{"formula": "Ti2RhIrBi2", "sg": "P-4m2", "case": "compare: mixture", "xc": "DFT (PBEsol)", "volume in PBEsol [Å³ per atom]": 20.00, "formation energy in PBEsol [eV per atom]": -0.485}
{"formula": "CuZr3S6", "sg": "R-3", "case": "compare: mixture", "xc": "DFT (PBEsol)", "volume in PBEsol [Å³ per atom]": 19.26, "formation energy in PBEsol [eV per atom]": -1.425}
{"formula": "SrInGaO4", "sg": "Pnma", "case": "compare: mixture", "xc": "DFT (PBEsol)", "volume in PBEsol [Å³ per atom]": 14.87, "formation energy in PBEsol [eV per atom]": -2.161}
{"formula": "Na5ScO2F4", "sg": "P-3m1", "case": "compare: mixture", "xc": "DFT (PBEsol)", "volume in PBEsol [Å³ per atom]": 11.96, "formation energy in PBEsol [eV per atom]": -2.770}
{"formula": "CsCdAs", "sg": "P63/mmc", "case": "compare: structure", "xc": "DFT (PBEsol)", "volume in PBEsol [Å³ per atom]": 34.02, "formation energy in PBEsol [eV per atom]": -0.385}
{"formula": "LiPt", "sg": "P-6m2", "case": "compare: elements", "xc": "DFT (PBEsol)", "volume in PBEsol [Å³ per atom]": 13.46, "formation energy in PBEsol [eV per atom]": -0.572, "observed": "volume = 13.62 Å³/atom (diffraction)"}
{"formula": "magnesium perchlorate (Mg(ClO4)2)", "sg": "I-4m2", "case": "compare: mixture", "xc": "DFT (PBEsol)", "volume in PBEsol [Å³ per atom]": 11.91, "formation energy in PBEsol [eV per atom]": -0.489, "observed": "Mg(ClO4)2 (P21/c): formation enthalpy = -588.3 kJ/mol (298 K); Mg(ClO4)2 (P21/c): volume = 12.82 Å³/atom (296 K, diffraction)"}
{"formula": "MgBe4S5", "sg": "I-4", "case": "compare: mixture", "xc": "DFT (PBEsol)", "volume in PBEsol [Å³ per atom]": 15.59, "formation energy in PBEsol [eV per atom]": -1.124}
{"formula": "LuZrNS2", "sg": "P21/c", "case": "compare: mixture", "xc": "DFT (PBEsol)", "volume in PBEsol [Å³ per atom]": 17.25, "formation energy in PBEsol [eV per atom]": -1.878}
{"formula": "(S4)(PF6)2", "sg": "C2/m", "case": "compare: mixture", "xc": "DFT (PBEsol)", "volume in PBEsol [Å³ per atom]": 18.03, "formation energy in PBEsol [eV per atom]": -2.016}
{"formula": "Hf3Ta2Ge3C", "sg": "P63/mcm", "case": "compare: elements", "xc": "DFT (PBEsol)", "volume in PBEsol [Å³ per atom]": 15.77, "formation energy in PBEsol [eV per atom]": -0.807}
{"formula": "LaNi2SbO6", "sg": "P63/m", "case": "compare: mixture", "xc": "DFT (PBEsol)", "volume in PBEsol [Å³ per atom]": 13.17, "formation energy in PBEsol [eV per atom]": -1.688, "largest moment on an atom in PBEsol [μB]": 1.49}